DFT results

Ni2NbGe2 (I4/mmm, tetragonal) by DFT (r2SCAN) -> DOS within ~0.2 eV of EF 0.564 states/eV per atom
TiSi (P213) by DFT (PBEsol) -> DOS within ~0.2 eV of EF 0.936 states/eV per atom
CoVAl (I4mm, tetragonal) by revTPSS -> DOS within ~0.2 eV of EF 0.956 states/eV per atom, average band velocity magnitude at EF 2.020 10⁵ m/s
ordered Nb0.8Ta0.2W (P4/mmm, tetragonal) by optB88-vdW -> DOS within ~0.2 eV of EF 0.629 states/eV per atom
MnCo3 (P-6m2, hexagonal) by hybrid DFT (HSE06) -> DOS within ~0.2 eV of EF 0.417 states/eV per atom, near-EF spin polarization -52.03 %, highest spin moment of any atom 3.390 μ_B; vs experiment: Co0.75Mn0.25 (alloy, Fm-3m): ordered moment 0.6 μB (for Co, average moment)
ZrNiSi3 (Cmmm, orthorhombic) by DFT (r2SCAN) -> DOS within ~0.2 eV of EF 0.187 states/eV per atom
Mg4Sn3 (Immm, orthorhombic) by optB88-vdW -> DOS within ~0.2 eV of EF 0.399 states/eV per atom
L12 PdCu3 (Pm-3m), +2% uniaxial strain along [001] by DFT (r2SCAN) -> DOS within ~0.2 eV of EF 0.359 states/eV per atom, average band velocity magnitude at EF 7.336 10⁵ m/s, strain energy Es 1.524 meV per atom, uniaxial tensile stress (negative in compression) 2.126 GPa
LaC2 (Fm-3m, cubic) by HSEsol -> DOS within ~0.2 eV of EF 0.698 states/eV per atom, average band velocity magnitude at EF 6.531 10⁵ m/s
CrCo7 (P4/mmm, tetragonal), -3% biaxial strain in the (001) plane by PBEsol+SOC (remark: doubtful) -> DOS within ~0.2 eV of EF 1.257 states/eV per atom, highest spin moment of any atom 1.552 μ_B, maximum absolute m_orb over all atomic sites 0.069 μ_B
MoRuCo (Amm2, orthorhombic), -1% biaxial strain in the (001) plane by DFT (r2SCAN) -> DOS within ~0.2 eV of EF 0.880 states/eV per atom, strain energy Es 4.506 meV per atom, average in-plane stress (tensile positive) -5.636 GPa
Rh5Pt (Cmmm, orthorhombic) by HSEsol -> DOS within ~0.2 eV of EF 0.928 states/eV per atom
AuNi2InSn4 (P-3m1), +1% biaxial strain in the (11-20) plane, other dimensions held by DFT (r2SCAN) -> DOS within ~0.2 eV of EF 0.409 states/eV per atom, strain energy Es 2.527 meV per atom, average in-plane stress (tensile positive) 1.883 GPa
AgCuAu3Sn3 (P3m1), -3% biaxial strain in the (10-10) plane by DFT (PBEsol) -> DOS within ~0.2 eV of EF 0.401 states/eV per atom, average in-plane stress (tensile positive) -1.909 GPa
LaPt2Al2 (P4/nmm, tetragonal) by MS-B86bl -> DOS within ~0.2 eV of EF 0.772 states/eV per atom
TiRuNi3Co3 (Amm2), on the lattice of TiRuNi3Al3 by DFT (r2SCAN) (remark: doubtful: the cell isn't fully relaxed) -> DOS within ~0.2 eV of EF 1.033 states/eV per atom, near-EF spin polarization -65.12 %, highest spin moment of any atom 2.052 μ_B
B19 TiPd (Pmma), +0.5% uniaxial strain along [001] by rev-vdW-DF2 -> DOS within ~0.2 eV of EF 1.144 states/eV per atom, average band velocity magnitude at EF 2.997 10⁵ m/s
MoPt5Cu4 (P4/mmm, tetragonal) by DFT (PBEsol) -> DOS within ~0.2 eV of EF 0.781 states/eV per atom, VRH shear modulus G 91.14 GPa, Young's modulus (Voigt–Reuss–Hill average) 242.3 GPa, elastic tensor component C11 392.2 GPa, elastic tensor component C12 141.0 GPa, elastic tensor component C13 199.9 GPa
AuCu3-type PuPt3 by DFT (PBEsol) (remark: doubtful) -> DOS within ~0.2 eV of EF 3.308 states/eV per atom, near-EF spin polarization -32.87 %, highest spin moment of any atom 0.127 μ_B
V2GaSi (P63/mmc, hexagonal), on the lattice of Ta2GaSi by DFT (r2SCAN) -> DOS within ~0.2 eV of EF 1.030 states/eV per atom
ordered SbGaS0.5Te2.5 (Cm, monoclinic) by DFT (r2SCAN) -> DOS within ~0.2 eV of EF 0.122 states/eV per atom
SrNiCoSn2 (P4/nmm, tetragonal), -1% biaxial strain in the (001) plane by TM -> DOS within ~0.2 eV of EF 0.898 states/eV per atom
Ti4MoCu3 (P4/mmm, tetragonal), -0.8% uniaxial strain along [100] by DFT (PBEsol) -> DOS within ~0.2 eV of EF 1.016 states/eV per atom, near-EF spin polarization -1.79 %, highest spin moment of any atom 0.558 μ_B, strain energy Es 0.349 meV per atom, uniaxial tensile stress (negative in compression) -0.777 GPa
fluorite-type NiSi2 by LDA (VWN) -> DOS within ~0.2 eV of EF 0.297 states/eV per atom, average band velocity magnitude at EF 6.804 10⁵ m/s
Al2Mo5 (C2/m, monoclinic) by hybrid DFT (HSE06) -> DOS within ~0.2 eV of EF 0.492 states/eV per atom
YGe2 (I41/amd), on the lattice of YSi2 by GAM -> DOS within ~0.2 eV of EF 0.360 states/eV per atom
rock-salt TaC (Fm-3m), -0.8% biaxial strain in the (001) plane by DFT (PBEsol) -> DOS within ~0.2 eV of EF 0.301 states/eV per atom, average band velocity magnitude at EF 9.871 10⁵ m/s, strain energy Es 4.109 meV per atom, average in-plane stress (tensile positive) -7.576 GPa
Ru3Ga (Fm-3m, cubic), on the lattice of Co3Ga by DFT (r2SCAN) (remark: doubtful) -> DOS within ~0.2 eV of EF 1.008 states/eV per atom
NbCo3Ge2 (P4/mmm, tetragonal) by WC -> DOS within ~0.2 eV of EF 0.701 states/eV per atom, near-EF spin polarization 9.00 %, highest spin moment of any atom 0.459 μ_B
In4N2AsSb (P-4m2, tetragonal) by DFT-LDA -> DOS within ~0.2 eV of EF 0.251 states/eV per atom
NbSnPtS6 (P3m1, trigonal), +3.38% shear strain between [1-100] and [11-20] by MS-PBEl -> DOS within ~0.2 eV of EF 0.253 states/eV per atom
NbC2 (P6/mmm, hexagonal) by hybrid DFT (HSE06) -> DOS within ~0.2 eV of EF 0.383 states/eV per atom, average band velocity magnitude at EF 9.562 10⁵ m/s